Computed values

1. Fe2AlB2 (No. 141): DFT-r2SCAN net magnetic moment 0.60 μB/atom; vs measured: FeAl0.5B (alloy, Cmmm): saturation moment per atom 0.488 μB (5 K, SQUID saturation magnetization)